BPN3H9 (P21/c): calculated and measured properties

### Density
| source | value | notes |
|---|---|---|
| r²SCAN+rVV10 | 1.26 g/cm³ | calculated |
| experiment | 1.13 g/cm³ | single crystal, X-ray density, X-ray diffraction |

### Volume
| source | value | notes |
|---|---|---|
| r²SCAN+rVV10 | 8.77 Å³/atom | calculated |
| experiment | 9.78 Å³/atom | diffraction |